First-principles data

Task: estimate the MACE-MPA-0 (machine-learned potential) result for OsBi6O12 (R-3, No. 148) (pressurized to 12 GPa).
Answer: atomic volume 14.0 Å3/atom

Task: estimate the GGA-PBEsol result for Na2MnF6 (C2/m, No. 12) (using the Ag2MnF6 cell parameters).
Answer: calculated electronic band gap 2.39 eV

Q: What does MACE-MPA-0 (machine-learned potential) give for In2S (C2/m, No. 12) (remark: doubtful: it relaxed to a cell whose proportions differ from the given one's by over 8%)?
A: The E_form is -0.27 eV atom⁻¹.

Task: estimate the SCAN result for TaRh6Ga (P4/mmm, No. 123).
Answer: density of states within about 0.2 eV of the Fermi energy 0.664 states/eV per atom

Q: What does PET-OMat-S (machine-learned potential) give for Ti4N5 (I4/m) (+3.6% shear strain between [110] and [001])?
A: The strain energy E_s is 7.089 meV atom⁻¹ and the σ_shear is 6.022 GPa.

Task: estimate the DFT-LDA result for CsSrCaO6Cl (R3, No. 146).
Answer: effective mass of electrons 0.63 m₀

Q: What does r2SCAN+SOC give for InAl4P2As3 (I-4m2, No. 119)?
A: The E_form is -0.61 eV atom⁻¹.

Q: What does PET-OMAD-S (machine-learned potential) give for Ta4Mo3W (P4/mmm, No. 123) (remark: without LO-TO splitting)?
A: The highest optical phonon frequency at Γ is 227 cm⁻¹.

In the lab, C10H6Se2 (P-1) at ambient pressure shows a volume of 12.25 Å³/atom (298 K, diffraction).
Q: What does SevenNet-l3i5+D3(BJ) (machine-learned potential) give for C10H6Se2 (P-1, No. 2) (pressurized to 0.5 GPa) (remark: doubtful: it relaxed to a cell whose proportions differ from the given one's by over 8%)?
A: The atomic volume is 11.8 Å3/atom.

As measured, HfSi (Pnma) has a volume of 16.97 Å³/atom (diffraction).
Task: estimate the optB88-vdW result for FeB-type HfSi.
Answer: atomic volume 17.2 Å3/atom

Q: What does CHGNet 0.3.0 (machine-learned potential) give for CrGeAl2 (I4/mmm, No. 139) (pressurized to 20 GPa)?
A: The atomic volume is 12.7 Å3/atom.

Task: estimate the HSE06+D3(BJ) result for C7H13ClN2O5 (P21/c, No. 14) (+3.6% shear deformation between [001] and [010]).
Answer: effective mass of electrons 3.72 m₀

Task: estimate the r2SCAN+rVV10 result for MgGeSe2 (P4/mmm, No. 123).
Answer: E_form -0.81 eV atom⁻¹

Q: What does r²SCAN give for Pb3HgTe4 (P4/mmm, No. 123) (pressurized to 6 GPa)?
A: The relative change in volume ΔV/V_0 is -10.44 %.

Task: estimate the MACE-MPA-0 (machine-learned potential) result for CoCuAs (P4/nmm, No. 129).
Answer: atomic volume 13.5 Å3/atom

Q: What does SG4 give for ZnIn2GeAs4 (I-42m, No. 121)?
A: The wavenumber of the lowest-lying optical phonon at the Brillouin zone centre (negative if imaginary) is 51.45 cm⁻¹.